Pd4Ag4Ge (space group No. 139) by r²SCAN => mean atomic volume 15.9 A^3/atom
Ag2CaTe2 (space group No. 164) by AM05 => mean atomic volume 27.0 A^3/atom
MgCdAg2 (space group Fm-3m) by PET-MAD-S 1.6 (machine-learned potential) => mean atomic volume 18.3 A^3/atom; vs observed: volume 18.29 Å³/atom (diffraction)
barium peroxide (space group No. 225) by PBEsol => mean atomic volume 18.6 A^3/atom; vs observed: BaO2 (I4/mmm): volume 16.52 Å³/atom (diffraction)
MnAgO2 (space group No. 12), -2% (100) biaxial strain by PBEsol (remark: not the ground state) => mean atomic volume 12.0 A^3/atom
silver indium sulfide (space group No. 12) by PET-MAD-S 1.6+D3(BJ) (machine-learned potential) => mean atomic volume 23.6 A^3/atom; vs observed: AgInS2 (R-3m): volume 19.76 Å³/atom (diffraction)
CoRu7 (space group Fm-3m) by r²SCAN => mean atomic volume 13.2 A^3/atom
rock-salt scandium arsenide by PET-OMAD-S (machine-learned potential) => mean atomic volume 19.8 A^3/atom; vs observed: volume 20.39 Å³/atom (diffraction)
Al2CdSeTe3 (space group No. 1) by PET-OMat-S+D3(BJ) (machine-learned potential) => mean atomic volume 30.1 A^3/atom
Bi2VSbO8 (space group I-4) by HSE06 => mean atomic volume 13.2 A^3/atom
ordered MgAs0.5P1.5 (space group No. 5) by HSE06 => mean atomic volume 22.1 A^3/atom
Ag2CaGeS4 (space group No. 23) by AM05 => mean atomic volume 21.4 A^3/atom
InZr3N (space group No. 221) by r²SCAN => mean atomic volume 18.3 A^3/atom
AuAg2Na3F6 (space group No. 12), -1.6% (001) biaxial strain by r²SCAN => mean atomic volume 14.6 A^3/atom
Na3HF2 (space group No. 164) by r²SCAN => mean atomic volume 12.6 A^3/atom
Al5Ga2As2Sb5 (space group No. 160) by LDA => mean atomic volume 26.7 A^3/atom